Q: What does r²SCAN give for rock-salt MgS in Fm-3m?
A: The G_iso is 58.0 GPa, the E_iso is 140 GPa, the ν_iso is 0.210, the single-crystal elastic constant C11 is 153 GPa, the single-crystal elastic constant C12 is 44.7 GPa and the single-crystal elastic constant C13 is 44.7 GPa.

Task: estimate the r²SCANh result for chalcopyrite zinc germanium diarsenide in I4̄2d, tetragonal.
Answer: G_iso 45.5 GPa, E_iso 113 GPa, ν_iso 0.239, single-crystal elastic constant C11 114 GPa, single-crystal elastic constant C12 50.4 GPa and single-crystal elastic constant C13 51.7 GPa

Task: estimate the OFR2 result for Cu3SbSe4 in I-42m.
Answer: G_iso 21.9 GPa, E_iso 59.3 GPa, ν_iso 0.355, single-crystal elastic constant C11 88.7 GPa, single-crystal elastic constant C12 60.3 GPa and single-crystal elastic constant C13 58.2 GPa
Measurements on it find a shear modulus of 19 GPa (298 K), a Young's modulus of 53 GPa (298 K) and a Poisson's ratio of 0.3 (polycrystal, 96.6% dense, 295 K, from measured sound velocities).

Task: estimate the r²SCAN0 result for rock-salt rubidium iodide.
Answer: G_iso 5.58 GPa, E_iso 14.3 GPa, ν_iso 0.285, single-crystal elastic constant C11 27.7 GPa, single-crystal elastic constant C12 2.8 GPa and single-crystal elastic constant C13 2.8 GPa
In experiments on it, the shear modulus is 5.03 GPa (NaCl structure, polycrystal, 298 K, Voigt-Reuss-Hill average of single-crystal constants, from single-crystal elastic constants), the Young's modulus is 13.04 GPa (NaCl structure, polycrystal, 298 K, Voigt-Reuss-Hill average of single-crystal constants, from single-crystal elastic constants), the Poisson's ratio is 0.304 (rock salt, 295 K, Hill average of measured single-crystal constants, ultrasonic pulse), the C11 is 25.5 GPa (single crystal, 300 K) and the C12 is 3.82 GPa (cubic, single crystal, 300 K).

Q: What does B3LYP give for chalcopyrite ZnSnP2 in I-42d?
A: The G_iso is 42.0 GPa, the E_iso is 103 GPa, the ν_iso is 0.230, the single-crystal elastic constant C11 is 102 GPa, the single-crystal elastic constant C12 is 43.8 GPa and the single-crystal elastic constant C13 is 44.4 GPa.

Q: What does vdW-DF2 give for yttrium gallium garnet (YGG)?
A: The G_iso is 76.1 GPa, the E_iso is 194 GPa, the ν_iso is 0.272, the single-crystal elastic constant C11 is 234 GPa, the single-crystal elastic constant C12 is 95.0 GPa and the single-crystal elastic constant C13 is 95.0 GPa.
Measurements on it find a shear modulus of 92 GPa (garnet, single crystal, average from measured elastic constants, Brillouin scattering), a Young's modulus of 235 GPa (garnet, single crystal, average from measured elastic constants, Brillouin scattering), a Poisson's ratio of 0.28 (garnet, single crystal, average from measured elastic constants, Brillouin scattering), a C11 of 290.3 GPa (ultrasonic velocities) and a C12 of 117.3 GPa (ultrasonic velocities).

Task: estimate the HSE result for L12 ScAl3 in Pm-3m.
Answer: G_iso 77.3 GPa, E_iso 181 GPa, ν_iso 0.172, single-crystal elastic constant C11 196 GPa, single-crystal elastic constant C12 40.0 GPa and single-crystal elastic constant C13 40.0 GPa
When ScAl3 (Pm-3m) is measured, the shear modulus is 68 GPa, the Young's modulus is 164.2 GPa (polycrystal, ultrasonic pulse echo) and the Poisson's ratio is 0.201.

Q: What does GGA-PBE give for Cr2GeC MAX phase in P63/mmc?
A: The G_iso is 87.6 GPa, the E_iso is 227 GPa, the ν_iso is 0.294, the single-crystal elastic constant C11 is 284 GPa, the single-crystal elastic constant C12 is 129 GPa and the single-crystal elastic constant C13 is 124 GPa.
In the lab, Cr2GeC (P63/mmc) shows a shear modulus of 80 GPa (211 MAX phase), a Young's modulus of 245 GPa and a Poisson's ratio of 0.29 (211 MAX phase).

Task: estimate the r²SCAN+D4 result for gadolinium orthoferrite (GdFeO₃).
Answer: G_iso 85.8 GPa, E_iso 224 GPa, ν_iso 0.306, single-crystal elastic constant C11 293 GPa, single-crystal elastic constant C12 147 GPa and single-crystal elastic constant C13 148 GPa

Task: estimate the PBE0 result for hausmannite (manganomanganic oxide).
Answer: G_iso 53.0 GPa, E_iso 141 GPa, ν_iso 0.333, single-crystal elastic constant C11 286 GPa, single-crystal elastic constant C12 82.5 GPa and single-crystal elastic constant C13 102 GPa

Q: What does AM05 give for orthorhombic ZnSb in Pbca?
A: The G_iso is 31.4 GPa, the E_iso is 78.8 GPa, the ν_iso is 0.254, the single-crystal elastic constant C11 is 94.3 GPa, the single-crystal elastic constant C12 is 32.5 GPa and the single-crystal elastic constant C13 is 32.2 GPa.
Measurements on it find a shear modulus of 32.2 GPa (at 300 K, from ultrasonic elastic constants), a Young's modulus of 80.6 GPa (single crystal, 300 K, Hill average of ultrasonic elastic constants) and a Poisson's ratio of 0.253 (single crystal, 300 K, Hill average of ultrasonic elastic constants).

Task: estimate the GGA-PBE result for otavite (cadmium(II) carbonate).
Answer: G_iso 31.7 GPa, E_iso 85.0 GPa, ν_iso 0.341, single-crystal elastic constant C11 163 GPa, single-crystal elastic constant C12 83.7 GPa and single-crystal elastic constant C13 65.2 GPa

Task: estimate the HSE06+D3 result for orthorhombic perovskite calcium zirconium trioxide.
Answer: G_iso 98.5 GPa, E_iso 248 GPa, ν_iso 0.260, single-crystal elastic constant C11 329 GPa, single-crystal elastic constant C12 95.5 GPa and single-crystal elastic constant C13 126 GPa
As measured, it has a Young's modulus of 180 GPa (ceramic).

Task: estimate the GGA-PBEsol result for cobalt triphosphide skutterudite.
Answer: G_iso 123 GPa, E_iso 297 GPa, ν_iso 0.204, single-crystal elastic constant C11 345 GPa, single-crystal elastic constant C12 78.0 GPa and single-crystal elastic constant C13 78.0 GPa

Task: estimate the revPBE+D3 result for alpha-dilithium oxide.
Answer: G_iso 83.3 GPa, E_iso 192 GPa, ν_iso 0.154, single-crystal elastic constant C11 223 GPa, single-crystal elastic constant C12 27.6 GPa and single-crystal elastic constant C13 27.6 GPa
When Li2O (Fm-3m) is measured, the Young's modulus is 140 GPa (ceramic), the C11 is 202 GPa (300 K, inelastic neutron scattering) and the C12 is 21.5 GPa (300 K, inelastic neutron scattering).

Q: What does r²SCAN give for zinc-blende GaSb in F-43m?
A: The G_iso is 34.6 GPa, the E_iso is 85.4 GPa, the ν_iso is 0.232, the single-crystal elastic constant C11 is 85.9 GPa, the single-crystal elastic constant C12 is 36.8 GPa and the single-crystal elastic constant C13 is 36.8 GPa.
Experiment gives GaSb (F-43m) a shear modulus of 34.2 GPa (isotropic average of measured elastic constants), a Young's modulus of 88 GPa (zincblende, isotropic polycrystal average), a Poisson's ratio of 0.31 (zincblende), a C11 of 88.38 GPa (zinc blende, 300 K) and a C12 of 40.4 GPa (cubic, 298 K).

Q: What does revPBE give for fluorite-type SrCl2 in Fm-3m?
A: The G_iso is 11.5 GPa, the E_iso is 30.5 GPa, the ν_iso is 0.327, the single-crystal elastic constant C11 is 60.8 GPa, the single-crystal elastic constant C12 is 13.6 GPa and the single-crystal elastic constant C13 is 13.6 GPa.
In experiments on it, the shear modulus is 14.69 GPa (fluorite, 300 K, Hill average from single-crystal constants, resonance), the Poisson's ratio is 0.327 (fluorite, single crystal, 298 K, isotropic Hill average from single-crystal elastic constants, Brillouin scattering), the C11 is 70.2 GPa (195 K, ultrasonic pulse echo) and the C12 is 16.4 GPa.

Task: estimate the LAK result for titanium tin carbide MAX phase in P6₃/mmc, hexagonal.
Answer: G_iso 98.6 GPa, E_iso 240 GPa, ν_iso 0.216, single-crystal elastic constant C11 271 GPa, single-crystal elastic constant C12 82.1 GPa and single-crystal elastic constant C13 71.2 GPa
In the lab, it shows a shear modulus of 83.9 GPa, a Young's modulus of 207.4 GPa and a Poisson's ratio of 0.24.

Task: estimate the HSE06+D3 result for L12 FeNi₃ in Pm3̄m, cubic.
Answer: G_iso 109 GPa, E_iso 277 GPa, ν_iso 0.269, single-crystal elastic constant C11 280 GPa, single-crystal elastic constant C12 160 GPa and single-crystal elastic constant C13 160 GPa
In the lab, it shows a C11 of 246 GPa (298 K) and a C12 of 153.8 GPa (rectangular parallelepiped resonance).

Q: What does PBE+D3 give for half-Heusler HfCoSb?
A: The G_iso is 89.5 GPa, the E_iso is 225 GPa, the ν_iso is 0.254, the single-crystal elastic constant C11 is 296 GPa, the single-crystal elastic constant C12 is 80.7 GPa and the single-crystal elastic constant C13 is 80.7 GPa.
When HfCoSb (F-43m) is measured, the Young's modulus is 192 GPa (half-Heusler, polycrystal, PEM).

Task: estimate the BEEF-vdW result for filled skutterudite CeFe₄P₁₂.
Answer: G_iso 131 GPa, E_iso 306 GPa, ν_iso 0.165, single-crystal elastic constant C11 339 GPa, single-crystal elastic constant C12 59.5 GPa and single-crystal elastic constant C13 59.5 GPa

Task: estimate the rev-vdW-DF2 result for CuH in P63mc.
Answer: G_iso 32.7 GPa, E_iso 89.2 GPa, ν_iso 0.366, single-crystal elastic constant C11 155 GPa, single-crystal elastic constant C12 90.5 GPa and single-crystal elastic constant C13 88.2 GPa

Task: estimate the OFR2 result for gamma-tritin tetranitride.
Answer: G_iso 99.1 GPa, E_iso 251 GPa, ν_iso 0.266, single-crystal elastic constant C11 267 GPa, single-crystal elastic constant C12 135 GPa and single-crystal elastic constant C13 135 GPa
In the lab, it shows a shear modulus of 64 GPa (γ, spinel, nanoindentation).

Task: estimate the HSE06+D3 result for LiGaO₂ (lithium metagallate) in Pna2₁, orthorhombic.
Answer: G_iso 51.8 GPa, E_iso 133 GPa, ν_iso 0.283, single-crystal elastic constant C11 191 GPa, single-crystal elastic constant C12 79.9 GPa and single-crystal elastic constant C13 63.0 GPa